How well do first-principles methods describe Bi2FeO(SeO3)2Cl3 (P21/m)?

Volume: experiment: 16.77 Å³/atom (90 K, diffraction) | calculated: r2SCAN+U+rVV10 16.62 Å³/atom